First-principles data

r2SCAN+D4 predicts that the point defect Si_Al (site 1 of 3) in GaAl3N4 (space group Pm) (1 of 12 replaced) has a calculated widest gap near the Fermi level of 4.000 eV and a calculated gap between filled and empty levels of 0.000 eV. When Al0.75Ga0.25N (alloy, wurtzite, P63mc) is measured, the band gap is 5.25 eV (film, 300 K, deep-UV photoluminescence).

DFT (LDA) gives a (11-20)-oriented Zn3S2Se surface (space group P3m1) (3.9 Å slab) an electron affinity of 3.60 eV.

DFT-PBEsol predicts that chalcopyrite cadmium tin diarsenide (space group I-42d) has a volume of 27.9 Å³/atom.

DFT-PBE predicts that the neutral point defect H_i in dhcp aluminium (supercell of 48 atoms) has a density of states within about 0.4 eV of the Fermi level of 0.395 states/eV per atom.

DFT-PBE gives the neutral point defect Vac_Ag in silver sesquioxide (Ag2O3) (space group Fdd2) (supercell of 30 atoms) a net spin moment of the cell of 3 μB and a largest spin moment on one atom of 0.892 μB.

DFT-HSE06 gives a thin film exposing the (110) face of BaMg2N2 (around 11 Å in thickness, indices relative to the ordered structure's axes, outermost Ba exchanged for Ca) a calculated smallest direct gap of 0.637 eV.

DFT-PBEsol predicts that a (100)-oriented Ni2GeSi surface (space group P2_1) (13.7 Å slab) has a work function of 4.65 eV.

DFT-PBE predicts that In2GaSbAs2 (space group P3m1) has a volume of 29.6 Å³/atom.

SCAN predicts that Mg2SnPBr3 (space group P4/mmm) has a formation energy of -0.97 eV/atom.

DFT-PBE predicts that a (110)-oriented NbW surface (space group Cmme) (9.2 Å slab) has a mean distance to the nearest neighbour of 2.659 Å, a distance between the film's outermost nuclei of 7.794 Å and a shortest distance between two atoms of 2.539 Å.

LDA+SOC gives the neutral point defect Te_S in Ga4Te3S (space group P3m1) ((0001)-oriented, in-plane biaxial strain of -2%, supercell size 32 atoms) a calculated gap between filled and empty levels of 0.137 eV.

PET-OMat-S (machine-learned potential) gives a (10-10)-oriented BaTaS3 surface (space group P6_3/mmc) (5.9 Å slab) a surface energy of 0.19 J/m2.

DFT-PBEsol predicts that a (11-20)-oriented TiSiC2 surface (space group P6_3mc) (8.1 Å slab) has an ionization energy of 4.33 eV.

HSE06@PBE predicts that the (11-20) surface of wurtzite MgTe (space group P63mc) (11.4 Å film) has an electron affinity of 2.89 eV.

DFT-PBE predicts that a (100)-oriented In5AsSb4 surface (space group I-4m2) (7.0 Å slab) has a calculated smallest direct gap of 0.463 eV.

DFT (LDA) gives the neutral point defect Pt_Ti in Ti2PtAu (space group P4/mmm) (vs. pure elements, 32 atoms/cell) (remark: doubtful: it includes the strain energy of another functional's geometry) a formation energy of 0.11 eV.

DFT-r2SCAN gives B2 cobalt monoaluminide (space group Pm-3m) a volume of 11.3 Å³/atom.

DFT-PBE predicts that a (0001)-oriented VAlBi surface (space group P3_112) (7.2 Å slab) has a density of states within about 0.2 eV of the Fermi level of 0.838 states/eV per atom, a spin polarisation near the Fermi level of 61.96 % and a largest spin moment on one atom of 2.351 μB.

PBE+D3(BJ) gives CuZnAsBr (space group R3m) a lowest optical phonon at the zone centre (negative if imaginary) of 41.41 cm⁻¹.

DFT-PBE gives the (001) surface of CaC2 (space group Cmcm) (7.1 Å film) a density of states within about 0.2 eV of the Fermi level of 0.243 states/eV per atom.

EAM (force field) predicts that a (11-20)-oriented CoAg surface (space group P-6m2) (7.9 Å slab) has a surface energy of 1.25 J/m2.

DFT-PBE predicts that SbNi2AlO6 (space group R3) has a largest spin moment on one atom of 1.474 μB.

HSE06@PBE gives a (10-10)-oriented InGaAlAs3 surface (space group P6_3mc) (7.1 Å slab) an electron affinity of 3.62 eV.

DFT-PBEsol gives a neutral Te vacancy in a sheet of TiSTe (under +3% of biaxial strain in its plane, 36-atom cell, from the pure elements) a formation energy of 1.60 eV.

DFT-PBEsol predicts that a (110)-oriented fluorite-type nickel disilicide surface (9.5 Å slab) has a mean distance to the nearest neighbour of 2.302 Å, a distance between the film's outermost nuclei of 7.695 Å and a shortest distance between two atoms of 2.262 Å.

PET-OMat-S+D3(BJ) (machine-learned potential) gives cubic antiperovskite Ca3NAs a volume of 20.8 Å³/atom. Experimentally, Ca3NAs (Pnma) has a volume of 21.45 Å³/atom (diffraction).

PBE+D3 gives a (11-20)-oriented HgCdSeTe surface (space group R3m) (6.8 Å slab) an ionization energy of 5.22 eV.

AM05 gives LaCuSb2 (space group P4/nmm) a density of states within about 0.4 eV of the Fermi level of 0.287 states/eV per atom.

DFT-PBEsol gives a (11-20)-oriented Zr2CSe surface (space group R-3m) (3.5 Å slab) a mean distance to the nearest neighbour of 2.245 Å, a distance between the film's outermost nuclei of 2.851 Å and a shortest distance between two atoms of 2.106 Å.

MS2 gives a (110)-oriented cubic cadmium(II) selenide surface (space group F-43m) (6.6 Å slab) (remark: doubtful: it includes the strain energy of another functional's geometry) a surface energy of 0.36 J/m2.

DFT-r2SCAN gives a (100)-oriented MnP-type chromium(III) phosphide surface (space group Pnma) (10.6 Å slab) (remark: doubtful: it includes the strain energy of another functional's geometry) a surface energy of 2.72 J/m2.

DFT-PBEsol predicts that a (100)-oriented Si3C2Ge surface (space group Imm2) (6.4 Å slab) has a surface energy of 1.62 J/m2.